Formula & Space group & Case & measured & Functional & Theoretical band gap [eV] \\
\hline
Cu2Sb & P4/nmm & (001) surface, 6.1 Å film & bulk Cu2Sb (P4/nmm): band gap 0 eV (a metal, no gap) & PBE & 0.00 \\
chalcopyrite MgSiN2(110) surface & - & slab thickness = 6.5 Å & bulk MgSiN2 (Pna21): band gap 5.6 eV (X-ray emission and absorption) & HSE06@PBE & 3.57 \\
3C-AlN(110) surface & - & slab thickness = 7.7 Å & bulk AlN (zincblende, F-43m): band gap 5.34 eV & HSE06@PBE & 3.61 \\
alpha-GeSe & Pnma & - & band gap 1.1 eV (orthorhombic distorted rocksalt) & LDA & 0.56 \\
SnZn2Cd2GeO8 & Pmm2 & - & - & PBEsol & 0.45 \\
ordered Mg0.5Zn0.5S & Pmc21 & - & - & PBE & 2.64 \\
Ni2LaGe2(100) surface & I4/mmm & slab thickness = 8.3 Å & bulk Ni2LaGe2 (I4/mmm): band gap 0 eV (a metal, no gap) & AM05 & 0.00 \\
Ta & - & thin film exposing the (111) face, ~10 Å thick & - & PBEsol & 0.00 \\
2H-SnS2 & P-3m1 & sheet, 2 layers & SnS2 (P-3m1): band gap 2.27 eV (monolayer) & PBEsol+D3 & 1.46 \\
Al2B3P5(010) surface & Cm & slab thickness = 3.4 Å & - & PBEsol & 1.48 \\
baddeleyite-type TiO2 & P21/c & - & TiO2 (phase not stated): band gap 3.0 eV (bulk) & PBEsol & 2.20 \\
Zn6Se3Te2S & P1 & - & - & HSEsol & 1.40 \\